Calculated properties

| Crystal | Space group | Case | Theory | Remark | Result | lab value |
|---|---|---|---|---|---|---|
| tetragonal CsNa2Pb2Cl7 | P4/mmm, no. 123 | - | r²SCAN | - | volumetric mass density 3.78 g/cm3; energy above the convex hull of competing phases 57 meV atom⁻¹; E_coh 3.20 eV atom⁻¹ | - |
| Bi2Ge2Te5 | P-3m1 | - | LDA | - | ΔEf -0.15 eV atom⁻¹ | formation enthalpy = -210 kJ/mol, or -0.2418 eV/atom (powder, 298 K, EMF of concentration cells) |
| LaMg2Zn4 | P4/nmm | - | r²SCAN | - | cell volume per atom 19.6 A^3/atom | - |
| HfNbTe | P4/nmm | - | r2SCAN+D4 | - | energy above the convex hull of competing phases 27 meV atom⁻¹; DOS at EF 0.72 per eV per atom | - |
| rock salt lutetium monotelluride | - | - | r²SCAN | - | ΔEf -1.23 eV atom⁻¹ | - |
| orthorhombic Eu2InC | Cmcm, no. 63 | - | r²SCAN | - | net magnetic moment μ 0.00 μB per atom | - |
| BiAsTeSe2 | P21/c | - | HSE06 | - | calculated direct band gap 1.47 eV | - |
| Cs2FeCl5 | P4/mmm | - | r2SCAN+rVV10 | - | maximum local moment m_max 3.94 Bohr magnetons; magnetization 0.00 T; ferromagnetic stabilization energy relative to the lowest competing magnetic order -117 meV per magnetic atom | - |
| orthorhombic LaNb2O6 | Cmmm, no. 65 | - | r²SCAN | - | ΔEf -3.19 eV atom⁻¹ | - |
| hexagonal KSrSb | P6_3/mmc, no. 194 | - | r2SCAN+rVV10 | - | net magnetic moment μ 0.00 μB per atom | - |
| rutile nickel fluoride | - | double counting: following, kelvin: 600 | PBEsol+DMFT at 600 K, paramagnetic | - | band gap of the paramagnetic state from DMFT 7.3 eV; maximum single-axis long-lived local moment of the paramagnetic phase from DMFT 1.9 Bohr magnetons; largest equal-time local moment ⟨m_z²⟩^(1/2) from dynamical mean-field theory (DMFT) 1.95 Bohr magnetons | NiF2 (P42/mnm): band gap = 9.0 eV |
| monoclinic Cu2RhO3 | C2/m, no. 12 | - | r²SCAN | the magnetic order is undecided | maximum local moment m_max 0.83 Bohr magnetons; magnetization 0.17 T; unsigned degree of spin polarisation at EF 77 %; ferromagnetic stabilization energy relative to the lowest competing magnetic order -1 meV per magnetic atom | - |